CeCoSi in P4/nmm
functional: PBEsol
a-axis length: 3.951 Å
length of lattice vector c: 6.685 Å
lab value: a = 4.036, c = 6.935 Å (PbFCl type, single crystal)

MgCd4Zn3S8 in Pm
functional: rMS-RPBEl
computed widest band gap in the vicinity of the Fermi level: 1.833 eV
computed HOMO-LUMO gap: 1.833 eV

Ba4Au5Ge3 in Cm, neutral vacant Au site (VAu) (next to 3 Ge), 36-atom cell
functional: MGGAC
average DOS within approximately ±0.4 eV of the Fermi level: 0.359 states/eV per atom

tetragonal yttrium dicarbide
functional: r2SCAN
V/N: 13.9 Å3/atom
lab value: volume 13.95 Å³/atom (diffraction)

FrPbCO3F in P-6m2, neutral F interstitial, 28-atom cell, from the pure elements
functional: mBEEF
remark: doubtful: it includes the strain energy of another functional's geometry
formation energy E_f: -0.49 eV

SrCa2ZnN in Pmmm, C substituting for N, 1 in 6
functional: optPBE-vdW
remark: doubtful: it includes the strain energy of another functional's geometry
substitution energy: 3.20 eV

InGa3AlP4Sb in Pm
functional: MS0
remark: doubtful: it includes the strain energy of another functional's geometry
E_form: -0.36 eV atom⁻¹

CaPtPdGa2 in I-4m2, Al atom occupying a Ga lattice site (AlGa), 1 in 10
functional: r2SCAN
a-axis length: 4.226 Å
length of lattice vector c: 10.47 Å
average nearest-neighbor distance at the 5-coordinate dopant site: 2.485 Å
per-atom volume change ΔV/V0: 0.280 %

YPd6Ga4 in P-6m2, neutral Y antisite on the Pd site (YPd) (4-fold site), 33-atom cell, from the pure elements
functional: PBEsol
formation energy E_f: 1.53 eV

Pd7Au3 in C2/m
functional: r2SCAN
minimum nearest-neighbour distance: 2.785 Å

MoAl4 in Cm, Cd substituting for Mo (10-fold site), 1 in 6
functional: PBEsol
substitution energy: 2.52 eV

Y2FePt3Si4 in C222, La atom occupying an Y lattice site (LaY), 1 in 6
functional: r2SCAN
average DOS within approximately ±0.4 eV of the Fermi level: 0.387 states/eV per atom